Simulation summary

When NiAuAg₂In₂ (P3m1) is calculated with rSCAN (remark: doubtful: it includes the strain energy of another functional's geometry), the E_f is -0.03 eV per atom.
When Al₂AsN (P-4m2) is calculated with r²SCAN, the N(E) within ~0.2 eV of EF is 0.142 states/eV per atom.
When zinc-blende gallium monoarsenide (F-43m) (+2% biaxial strain parallel to (110)) is calculated with Tersoff (force field), the average volume per atom is 23.2 Å3/atom. As measured, unstrained GaAs (F-43m) has a volume of 22.59 Å³/atom (diffraction).
When Sr₂ZrRuO₆ (P4/mmm) is calculated with DFT-LDA (remark: not the ground state), the net magnetization is 0.00 Bohr magnetons per atom.